Calculated properties

PBE run on ordered Sc5Ge1.5Si1.5 (P-62m) finished: density = 3.913 g/cm³, mean distance to the nearest neighbour = 2.756 Å, lattice constant a = 7.925 Å, lattice constant c = 5.865 Å, mean distance from the Sc site to its first shell of neighbours = 3.020 Å
PBE run on AgAl (P63/mmc), on the lattice of CoAl (remark: doubtful) finished: mean Fermi velocity = 8.050 10⁵ m/s
LDA run on Si5C3Ge2 (Imm2), +1% uniaxial strain along [001] finished: density of states within about 0.2 eV of the Fermi level = 0.145 states/eV per atom
r2SCAN run on TaNbO5 (Pm), at 3 GPa finished: volume = 13.7 Å³ per atom
PBE run on Ta2NbSi6 (C222), -1.6% biaxial strain in the (100) plane finished: longest distance from Si to its first shell of neighbours = 2.853 Å, strain normal to the (100) plane = 0.689 %
PBEsol run on Sn2SrCaO6 (P4/mmm), at 6 GPa finished: volume = 12.7 Å³ per atom
PBEsol+D3 run on defect chalcopyrite Ga2ZnS4 (I-4) (remark: doubtful: it includes the strain energy of another functional's geometry) finished: formation energy = -0.96 eV per atom
PBE run on ordered Hf0.5Zr0.5N (P-3m1), ordered P-3m1 structure with 38% unlike-atom pairs finished: volume = 11.9 Å³ per atom
PBEsol run on wurtzite InP, (11-20) biaxial strain, ε = -3% finished: strain normal to the (11-20) plane = 2.650 %
HSE06@PBE run on Rb5AgTe3 (P-62m) finished: theoretical smallest direct gap = 1.870 eV
PW91 run on GaSc2Y2N5 (R3m) (remark: doubtful: it includes the strain energy of another functional's geometry) finished: formation energy = -1.64 eV per atom
r2SCAN run on La3Ta2N3O4 (I-4m2) finished: volume = 14.1 Å³ per atom
r2SCAN run on Nb3SnPb2O9 (P-3m1) finished: lattice constant a = 5.748 Å, lattice constant c = 6.983 Å, density = 7.944 g/cm³, mean distance to the nearest neighbour = 2.191 Å
PBE+D3(BJ) run on In3Cu7 (C2) finished: theoretical band gap = 0.00 eV
MACE-MPA-0 (machine-learned potential) run on TaNbRu2Co2 (Imm2), -0.5% uniaxial strain along [010] finished: energy relative to the unstrained cell = 0.270 meV/atom, uniaxial stress, positive in tension = -1.162 GPa
PBEsol run on InAlPAs (Pmm2), -1% uniaxial strain along [100] finished: hole mass (harmonic mean over directions) = 0.177 m_e, energy relative to the unstrained cell = 0.735 meV/atom, uniaxial stress, positive in tension = -0.972 GPa
PBE+D4 run on ordered Na0.5Li0.5Se (P63/mmc) finished: hole mass (harmonic mean over directions) = 0.652 m_e
r2SCAN run on WSSe, sheet, -1.6% equibiaxial in-plane strain finished: lowest optical phonon at the zone centre (negative if imaginary) = 205.3 cm⁻¹
r2SCAN run on RuTe2 (Pa-3), at 6 GPa finished: volume = 21.3 Å³ per atom [observed: RuTe2 (Pa-3) at ambient pressure: volume 21.75 Å³/atom (diffraction)]
rigid-ion Morse (force field) run on Zn5MgO6 (Cm), under uniaxial strain of +1.2% in the [001] direction finished: volume = 11.7 Å³ per atom
PBE+D3(BJ) run on GaBNAs (P-6m2), same cell size and shape as AlBNAs (remark: without LO-TO splitting) finished: highest zone-center phonon frequency = 951 cm⁻¹
SCAN run on TaNbWC3 (P3m1) finished: density of states within about 0.2 eV of the Fermi level = 0.391 states/eV per atom
PET-OMat-S (machine-learned potential) run on Al3Co (P-6m2) finished: elastic constant C11 = 139.2 GPa, elastic constant C12 = 77.58 GPa, elastic constant C13 = 63.34 GPa, elastic constant C33 = 142.5 GPa, elastic constant C44 = -12.60 GPa
MACE-MPA-0 (machine-learned potential) run on Mg4SSe3 (R3m) finished: formation energy = -1.29 eV per atom
r2SCAN run on Fe2TaTi (Fm-3m) (remark: doubtful) finished: bulk modulus = 169 GPa
HSE06@PBE run on GaInPAs (Pm), (100) biaxial strain, ε = +2.4% finished: theoretical band gap = 0.97 eV
PBE run on BiCuO2 (P3m1) (remark: without LO-TO splitting) finished: highest zone-center phonon frequency = 395 cm⁻¹
SevenNet-0 (machine-learned potential) run on NbTiCl6 (Fm-3m) (remark: without LO-TO splitting) finished: highest zone-center phonon frequency = 349 cm⁻¹
PW91 run on Al6Ni2Co (I4/mmm) finished: density of states within about 0.2 eV of the Fermi level = 0.547 states/eV per atom
PBEsol run on SnPbNCl (R3m) finished: lattice constant a = 3.591 Å, lattice constant c = 22.52 Å, density = 7.439 g/cm³, mean distance to the nearest neighbour = 2.595 Å
PBE0 run on TiGeO4 (F-43m) finished: theoretical smallest direct gap = 6.915 eV
r2SCAN run on In6PAs4Sb (Pm) finished: volume = 29.1 Å³ per atom